Simulation summary

[r2SCAN] Li3USn2S6 [C2/m]: volume = 21.6 Å³ per atom
[r²SCAN+rVV10] RbPuGeTe3 [P21/m]: volume = 37.4 Å³ per atom
[r2SCAN] Nb2CrSi6 [C222]: volume = 13.8 Å³ per atom
[r²SCAN+rVV10] C17H14AuClN2 [P-1]: volume = 10.4 Å³ per atom
[r2SCAN] CaBi2IrO8 [Cmmm]: volume = 13.7 Å³ per atom
[r2SCAN] Ca3RhAl3Si2 [P-62m]: volume = 19.8 Å³ per atom
[r²SCAN+rVV10] C14H18F6N2O2 [P-1]: volume = 8.5 Å³ per atom; vs observed: volume = 8.96 Å³/atom (105 K, diffraction)
[r2SCAN] Y5SnSi2 [I4/mcm]: volume = 25.9 Å³ per atom
[r²SCAN+U] VP4O12 [Pbcn]: volume = 13.7 Å³ per atom
[r2SCAN] Ba3IrO6 [C2/m]: volume = 16.8 Å³ per atom
[r2SCAN] Tl2YPuO6 [Fm-3m]: volume = 15.8 Å³ per atom
[r2SCAN] La3CuO2Se3 [Pnma]: volume = 21.0 Å³ per atom
[r2SCAN] Nd2ThS5 [Pnma]: volume = 23.7 Å³ per atom
[r2SCAN] strontium disulfide [I4/mcm]: volume = 24.0 Å³ per atom
[r2SCAN] FrClO4 [P42/nmc]: volume = 21.4 Å³ per atom
[r²SCAN+rVV10] Cs2Li2VTe4 [C222]: volume = 35.3 Å³ per atom
[r2SCAN] Y2CoIrAl [Imm2]: volume = 19.6 Å³ per atom
[r2SCAN] ZnIn2TiO6 [R3]: volume = 11.6 Å³ per atom
[r2SCAN] Gd4Ga2O9 [P21/c]: volume = 14.5 Å³ per atom
[r2SCAN] CsH3 [Cmcm]: volume = 20.6 Å³ per atom
[r2SCAN] Lu5Re2O12 [C2/m]: volume = 12.5 Å³ per atom
[r²SCAN+rVV10] In3SbS6 [P21/m]: volume = 23.0 Å³ per atom
[r²SCAN+rVV10] FrRb3S2 [P-4m2]: volume = 40.4 Å³ per atom
[r²SCAN+rVV10] Y4SiI5 [C2/m]: volume = 33.2 Å³ per atom
[r2SCAN] MgNiIrGa [F-43m]: volume = 13.4 Å³ per atom
[r2SCAN] MgGa2Ge2 [P-3m1]: volume = 20.0 Å³ per atom
[r2SCAN] SrAgIrF6 [P-31c]: volume = 14.1 Å³ per atom
[r2SCAN] Pt2As [P63/mmc]: volume = 17.1 Å³ per atom
[r²SCAN+rVV10] La6Bi3As2Te [C2/m]: volume = 33.5 Å³ per atom
[r²SCAN+rVV10] C10H20Cl2CuN4O10 [P-1]: volume = 9.1 Å³ per atom
[r2SCAN] SrRh2GaSn [P4/nmm]: volume = 20.6 Å³ per atom
[r²SCAN+rVV10] Ba6Ag2Zn [Fmmm]: volume = 42.4 Å³ per atom